Experimentally, unstrained Pd5La (P6/mmm) has a volume of 17.97 Å³/atom (diffraction). DFT-r2SCAN gives Pd5La (P6/mmm) (-1.5% (0001) biaxial strain) an atomic volume of 18 Å3/atom.
When BeO (P42/mnm) is measured, the volume is 6.97 Å³/atom (diffraction). PET-OMAD-S (machine-learned potential) gives beta-BeO an atomic volume of 7 Å3/atom.
MACE-MPA-0 (machine-learned potential) gives AlGa2InO6 (Cm) an atomic volume of 11 Å3/atom.
PET-MAD-S 1.6 (machine-learned potential) predicts that BaSrTiHfO6 (I-4) (+2% biaxial strain in the (110) plane) has an atomic volume of 14 Å3/atom.